{"formula": "chalcopyrite ZnSiP₂", "xc": "DFT-HSE06", "cell volume per atom [Å3/atom]": 19.1}
{"formula": "Pt₂FeAl", "sg": "I4/mmm", "xc": "DFT-r2SCAN", "cell volume per atom [Å3/atom]": 14.2}
{"formula": "Nb₂O₅", "sg": "Pmmn", "xc": "DFT-HSE06", "cell volume per atom [Å3/atom]": 13.9, "observed": "Nb2O5 (C2/c): volume = 11.91 Å³/atom (diffraction)"}
{"formula": "MoCoB", "sg": "Pnma", "xc": "r2SCAN+rVV10", "cell volume per atom [Å3/atom]": 10.0, "observed": "volume = 10.26 Å³/atom (diffraction)"}